At the BLYP level, manganese oxide (MnO) (Cm, monoclinic) (at 2 GPa) shows a calculated band gap of 0.3 eV. Experimentally, MnO (Fm-3m) at ambient pressure has a band gap of 3.9 eV. According to LDA, intermetallic PuGa (P4/mmm, tetragonal) (remark: not the ground state; doubtful) has an energy relative to the I4/mmm structure of 2.60 meV/atom. At the PET-OMat-S (machine-learned potential) level, Pd2AuIn (P4/mmm) shows a formation energy of -0.4 eV/atom. According to HSE06, CoRhAs2 (P-3m1) has a calculated band gap of 0.0 eV. At the PBEsol level, In₇GaAs₄Bi₄ (Pm, monoclinic) (+1% axial strain in the [010] direction) shows an energy relative to the unstrained cell of 0.371 meV/atom and a uniaxial stress, positive in tension of 0.361 GPa. According to PBEsol, cesium potassium zinc arsenide (CsKZn₂As₂) (P3̄m1, trigonal) has an elastic constant C13 of 9.41 GPa, an elastic constant C33 of 45.07 GPa, an elastic constant C44 of 15.00 GPa, a Poisson's ratio (Hill average) of 0.219, a longitudinal speed of sound in a polycrystal of 3.804 km/s and a transverse speed of sound in a polycrystal of 2.281 km/s. At the PBEsol level, intermetallic La₂LiAuIn₄ (Amm2, orthorhombic) shows a calculated band gap of 0.0 eV. According to PBEsol, intermetallic IrAl₈ (I4/mmm, tetragonal) ((110) in-plane biaxial strain of -2.25%, no out-of-plane cell relaxation) has a density of states within about 0.2 eV of the Fermi level of 0.428 states/eV per atom, an energy relative to the unstrained cell of 13.28 meV/atom and a mean in-plane stress, positive in tension of -6.679 GPa.